Computed values

SnC in No. 186 / PET-OMat-S (machine-learned potential) / volume: 16.4 Å^3/atom
gray As in No. 166 / PW91 / volume: 23.0 Å^3/atom; vs measured: volume 21.33 Å³/atom (78 K, diffraction)